DFT results

crystal; symmetry; method; volume [Å³ per atom]; experiment
CdCs₂Ge₃S₈; P2₁2₁2₁, no. 19; r²SCAN-L; 29.5; volume 28.32 Å³/atom (293 K, diffraction)
Zn₂PN₃; Cmc2₁, no. 36; vdW-DF-cx; 10.5; -